When ordered MgSn0.5Ge0.5O3 (R3, No. 146) is calculated with rigid-ion Morse (force field) (remark: without LO-TO splitting), the ω_max(Γ) is 847 cm-1.
When ordered PbZr0.5Hf0.5O3 (Pmm2, No. 25) is calculated with MACE-MPA-0+D3(BJ) (machine-learned potential), the cell volume per atom is 14.6 A^3/atom.
We ran r²SCAN on an atomically thin sheet of NiCl2 (ε_biax = -1.2% in plane) and found that its lowest ω_opt(Γ) (< 0 if imaginary) is 172.8 cm-1.
We ran GFN1-xTB (tight binding) on ordered Sn0.25Si0.75 (R3m, No. 160) (at the lattice parameters of GeSi3) and found that its elastic constant C44 is 6.02 GPa.
When Pt4AgLiIn2 (P4/mmm, No. 123) is calculated with PET-OMat-S (machine-learned potential) (remark: without LO-TO splitting), the ω_max(Γ) is 363 cm-1.
When Zn3SSe2 (P3m1, No. 156) (+0.5% [1-100] uniaxial strain) is calculated with PET-OMat-S+D3(BJ) (machine-learned potential), the cell volume per atom is 21.6 A^3/atom.
When cubic PbHfO3 (Pm-3m) (started as Pm-3m) is calculated with HSE, the computed minimum direct band gap is 3.544 eV. Experimentally, PbHfO3 (perovskite, Pbam) has a band gap of 3.4 eV (optical measurement).
When ordered CdS0.25Se0.25Te0.5 (Pm, No. 6) (-0.5% [010] uniaxial strain) is calculated with GGA-PBE, the cell volume per atom is 31.6 A^3/atom.
When ordered Ge0.5Si0.5O2 (P-6m2, No. 187) is calculated with r²SCAN, the average electron effective mass is 0.54 m₀.
We ran GGA-PBEsol on CSi7 (I-42m) and found that its elastic constant C33 is 186.3 GPa, its elastic constant C44 is 90.38 GPa, its ν (Hill average) is 0.232, its empirically predicted hardness HV is 11.23 GPa, its polycrystalline P-wave velocity is 9.163 km/s and its S-wave velocity of the polycrystalline material is 5.414 km/s.
We ran GGA-PBE on Cu6SbAsS8 (Pm, No. 6) (+2.4% equibiaxial strain in (100)) and found that its cell volume per atom is 20.0 A^3/atom.
We ran GGA-PBE on Li5TaS5 (C2/m, No. 12) (remark: doubtful) and found that its directional harmonic mean hole mass ⟨1/mh*⟩⁻¹ is 0.764 m₀.